First-principles data

compound; symmetry; system; functional; result; lab value
KLi7Mn2O6; C2/m; -; PBE+U; "a-axis lattice constant 10.44 Å; lattice constant b 3.557 Å; unit cell dimension c 10.37 Å; conventional unit cell angle β 93.30 deg"; -
α-quartz beryllium fluoride; P3121; -; DFT (PBE); "a-axis lattice constant 4.843 Å; unit cell dimension c 5.300 Å; mass per unit volume 2.175 g cm⁻³; mean nearest-neighbour (NN) spacing 1.574 Å"; "a = 4.739, c = 5.188 Å (100 K, diffraction); BeF2 (amorphous, vitreous): density 2 g/cm³"
Ca6Y2Co4O15; C2; -; PBE+U; "a-axis lattice constant 17.30 Å; lattice constant b 5.788 Å; unit cell dimension c 7.615 Å; conventional unit cell angle β 90.20 deg"; -
ScCoO3; P4mm; pressurized to 3 GPa; DFT (PBEsol); "a-axis lattice constant 3.389 Å; unit cell dimension c 4.619 Å; mass per unit volume 4.755 g cm⁻³; mean nearest-neighbour (NN) spacing 1.890 Å; shortest distance between cobalt and a neighbouring atom 1.823 Å"; -
CdAs2O6; P-31m; -; DFT (PBEsol); "a-axis lattice constant 4.880 Å; unit cell dimension c 4.889 Å; mass per unit volume 5.899 g cm⁻³; mean nearest-neighbour (NN) spacing 1.902 Å; d_min(As–first shell) 1.851 Å; maximum first-shell As–neighbour separation r_max 1.851 Å"; a = 4.83, c = 4.87 Å (PbSb2O6 type)
wurtzite boron nitride; -; -; DFT (PBE); "a-axis lattice constant 2.553 Å; unit cell dimension c 4.222 Å; mass per unit volume 3.458 g cm⁻³; mean nearest-neighbour (NN) spacing 1.566 Å; d_min(N–first shell) 1.566 Å; maximum first-shell N–neighbour separation r_max 1.582 Å"; a = 2.55, c = 4.215 Å (wurtzite (B4), X-ray powder diffraction), density 3.48 g/cm³ (wurtzite, 300 K)
ordered InTe0.5S0.5; Ima2; (001) plane strained biaxially by +2.4%; DFT (PBEsol); "a-axis lattice constant 6.903 Å; lattice constant b 8.323 Å; unit cell dimension c 7.966 Å; mass per unit volume 5.650 g cm⁻³; mean nearest-neighbour (NN) spacing 2.798 Å; d_min(Te–first shell) 2.827 Å"; -
ZrNb3C4; R-3m; (0001) plane strained biaxially by +3%; DFT (PBE); "a-axis lattice constant 3.302 Å; unit cell dimension c 30.84 Å; mass per unit volume 7.148 g cm⁻³; mean nearest-neighbour (NN) spacing 2.290 Å; d_min(Nb–first shell) 2.278 Å; maximum first-shell Nb–neighbour separation r_max 2.286 Å"; -
rubidium tetrafluoroferrate(III); P4/mmm; (001) plane strained biaxially by +3%; DFT (r2SCAN); "a-axis lattice constant 3.999 Å; unit cell dimension c 6.320 Å; mass per unit volume 3.571 g cm⁻³; mean nearest-neighbour (NN) spacing 2.117 Å; d_min(Rb–first shell) 3.110 Å; maximum first-shell Rb–neighbour separation r_max 3.110 Å"; -
Ta2NbMn8Al; P3m1; -; DFT (PBE); "a-axis lattice constant 4.764 Å; unit cell dimension c 7.864 Å"; -
Zr6NiZn; Pm-3; -1.6% [111] uniaxial strain; DFT (PBEsol); "a-axis lattice constant 5.374 Å; mass per unit volume 7.185 g cm⁻³; mean nearest-neighbour (NN) spacing 2.729 Å; d_min(Zn–first shell) 2.992 Å; maximum first-shell Zn–neighbour separation r_max 3.034 Å; mean transverse normal strain 0.827 %"; -
Ni3Ru; R-3m; -; DFT (PBE); "a-axis lattice constant 2.577 Å; unit cell dimension c 24.62 Å; mass per unit volume 9.747 g cm⁻³; mean nearest-neighbour (NN) spacing 2.517 Å"; -
Eu3CdNb2O9; P-3m1; -; PBE+U; "a-axis lattice constant 5.821 Å; unit cell dimension c 7.495 Å"; -
Fe2PtNi; Pmmm; (001) plane strained biaxially by +2%; DFT (PBEsol); "a-axis lattice constant 2.667 Å; lattice constant b 3.685 Å; unit cell dimension c 5.092 Å; mass per unit volume 12.13 g cm⁻³; mean nearest-neighbour (NN) spacing 2.477 Å; d_min(Pt–first shell) 2.546 Å"; -
MgZrBi2; R-3m; -1% [0001] uniaxial strain; DFT (PBEsol); "a-axis lattice constant 4.148 Å; unit cell dimension c 21.55 Å; mass per unit volume 8.277 g cm⁻³; mean nearest-neighbour (NN) spacing 2.990 Å; d_min(Mg–first shell) 2.999 Å; maximum first-shell Mg–neighbour separation r_max 2.999 Å"; -
Mg2LaMnAl2; Cmcm; -; DFT (PBE); "a-axis lattice constant 4.402 Å; lattice constant b 16.95 Å; unit cell dimension c 7.087 Å"; -